First-principles data

In the lab, ZrSi2 (Cmcm) at ambient pressure shows a volume of 16.71 Å³/atom (diffraction). Within LDA, ZrSi2 in Cmcm (at 12 GPa) is found to have a cell volume per atom of 14.9 A^3/atom. Within optB88-vdW, 1T-SiTe2 in P-3m1 is found to have a cell volume per atom of 29.4 A^3/atom. In experiments on NaInS2 (R-3m), the volume is 20.76 Å³/atom (diffraction). NaInS₂ in P-3m1 was studied in r²SCAN, where its cell volume per atom equals 21.1 A^3/atom. Within HSE06, BaSrCrTaO₆ in F-43m (at 2 GPa) (remark: not the ground state) is found to have a cell volume per atom of 12.5 A^3/atom. As measured, K2TiCl6 (Fm-3m) has a volume of 26.08 Å³/atom (diffraction). K₂TiCl₆ in P-3m1 was studied in GGA-PBEsol, where its cell volume per atom equals 25.5 A^3/atom. Cu₂ZnGeTe₃S in Cm (+2.4% uniaxial strain along [010]) was studied in GGA-PBEsol, where its cell volume per atom equals 24.5 A^3/atom. Within PET-OMAD-S (machine-learned potential), Al₂BSb₃ in I-4m2 is found to have a cell volume per atom of 25.1 A^3/atom. Mg₂PtZn in P4/mmm was studied in PET-MAD-S 1.6 (machine-learned potential), where its cell volume per atom equals 16.1 A^3/atom. TiTaGaC in P-3m1 was studied in r2SCAN+SOC, where its cell volume per atom equals 13.9 A^3/atom. ordered Sn₀.₂₅Si₀.₇₅ in R3m was studied in r²SCAN, where its cell volume per atom equals 23.5 A^3/atom. Within MS0, YHf2N3 in I4/mmm is found to have a cell volume per atom of 12.3 A^3/atom. Within PET-OMat-S (machine-learned potential), HfZrCr₃Mo in R3m is found to have a cell volume per atom of 15.8 A^3/atom. Measurements on ZnTe (F-43m) find a volume of 28.22 Å³/atom (diffraction). Within AFQMC, ZnTe in F-43m is found to have a cell volume per atom of 28.2 A^3/atom. FrRbAg₂Te₂ in P-3m1 (at 3 GPa) was studied in HSE06, where its cell volume per atom equals 33.4 A^3/atom. As measured, NbSe2 (P-6m2) has a volume of 22.24 Å³/atom (diffraction). Within rVV10, NbSe₂ in R-3m is found to have a cell volume per atom of 23.2 A^3/atom. Hf₂Nb₂CN₃ in P-3m1 was studied in optB86b-vdW, where its cell volume per atom equals 11.3 A^3/atom. Within HISS, InTiAl₂Sb₄ in I-4 is found to have a cell volume per atom of 31.2 A^3/atom. Within BEEF-vdW, KPd2P2 in I4/mmm is found to have a cell volume per atom of 22.3 A^3/atom. In the lab, AgAlS2 (P3m1) shows a volume of 18.14 Å³/atom (diffraction). Within HSE06, AgAlS₂ in C2/c (remark: doubtful: it relaxed to a cell whose proportions differ from the given one's by over 8%) is found to have a cell volume per atom of 23.2 A^3/atom. Al₂InB₂As₅ in Cm was studied in GGA-PBEsol, where its cell volume per atom equals 19.6 A^3/atom. Rb2LiRhF6 in Fm-3m was studied in HSE06, where its cell volume per atom equals 14.2 A^3/atom. Hf₂Ti₂CN₃ in P4mm was studied in optB88-vdW, where its cell volume per atom equals 11.0 A^3/atom. Within HSE06+D3(BJ), TaNbPt₂S₆Se₂ in Cm is found to have a cell volume per atom of 18.1 A^3/atom. Within HISS, Mg₄IrCu in I422 (at 10 GPa) is found to have a cell volume per atom of 16.2 A^3/atom.